* RbCdSbCl6 in P312: MACE-MPA-0 (machine-learned potential) shear modulus (Hill average) 4.48 GPa, Young's modulus (Hill average) 11.90 GPa, elastic constant C11 26.25 GPa, elastic constant C12 14.89 GPa, elastic constant C13 7.93 GPa, elastic constant C33 9.43 GPa
* Cu2GaAlO2Se2 in C2: DFT (PBEsol) formation energy -0.95 eV/atom
* La4RhCu3 in Pmm2: DFT (r2SCAN) formation energy -0.32 eV/atom
* rutile titanium dioxide: SevenNet-0+D3(BJ) (machine-learned potential) energy relative to the P63/mmc structure -168.1 meV/atom
* iron(II) niobate in P42/mnm: HSE12 largest spin moment on one atom 3.645 μB [experimental value: FeNb2O6 (Pbcn): ordered moment 3.87 μB (for Fe, 4.2 K)]
* ScTa2Al4 in I4/mmm: DFT (PBEsol) computed band gap 0.00 eV
* V4WC4P in R-3m: HSEsol density of states within about 0.2 eV of the Fermi level 0.514 states/eV per atom
* V2NbB4 in Immm: PET-OMat-S (machine-learned potential) formation energy -0.78 eV/atom
* Cu2NiAl2B2 in Cmmm: DFT (PBEsol) volume 10.7 Å³/atom
* Ni3In2Te2 in C2/m: PET-OMat-S (machine-learned potential) formation energy -0.20 eV/atom
* IrPt5 in C2/m, at p = 8 GPa: DFT (r2SCAN) density of states within about 0.2 eV of the Fermi level 1.435 states/eV per atom
* 2H-YCuO2 in P63/mmc, -4.5% biaxial strain in the (0001) plane: MN15-L median energy of the optical transitions 6.845 eV
* V6MnCo in Cmmm, at p = 5 GPa: DFT (r2SCAN) lattice constant a 5.764 Å, lattice constant b 17.29 Å, lattice constant c 5.765 Å, density 7.275 g/cm³, mean distance to the nearest neighbour 2.486 Å, shortest distance from V to its first shell of neighbours 2.476 Å
* Fe2NiPb in P4/mmm: WC density of states within about 0.2 eV of the Fermi level 0.764 states/eV per atom, mean Fermi velocity 2.944 10⁵ m/s, spin polarisation near the Fermi level -24.79 %, largest spin moment on one atom 2.529 μB
* La2CoLiC in P4/mmm: r2SCAN+rVV10 formation energy -0.12 eV/atom
* K2AlGaSe4 in P1: PET-OMAD-S (machine-learned potential) formation energy -1.01 eV/atom
* BaCoSe2O8 in R-3, all spins aligned parallel: DFT (PBEsol) magnetic moment 0.25 μB/atom
* o-MAX TiMo2AlC2: DFT (r2SCAN) lattice constant a 2.988 Å, lattice constant c 18.73 Å, density 6.666 g/cm³, mean distance to the nearest neighbour 2.231 Å [experimental value: a = 2.997, c = 18.661 Å (powder XRD)]
* MgScIr4 in F-43m, uniaxial strain ε = +1% along [111]: LDA (VWN) density of states within about 0.2 eV of the Fermi level 0.906 states/eV per atom
* Hf2WSe3Te3 in P3m1: vdW-DF3-opt1 formation energy -0.75 eV/atom
* NbPt in Pm-3m: DFT (PBEsol) density of states within about 0.2 eV of the Fermi level 1.475 states/eV per atom, mean Fermi velocity 4.579 10⁵ m/s, energy relative to the Pmma structure 387.8 meV/atom
* Mo2CoPtAl8 in R3: DFT (r2SCAN) density of states within about 0.4 eV of the Fermi level 0.335 states/eV per atom
* V2MoO8 in Cmm2, +2% biaxial strain in the (010) plane: evGW0@PBEsol computed band gap 2.57 eV
* Au2Pb in Fm-3m: PET-OMat-S (machine-learned potential) (remark: doubtful: the cell is unstable against strain in DFT) elastic constant C11 36.62 GPa, elastic constant C12 43.96 GPa, elastic constant C44 -7.19 GPa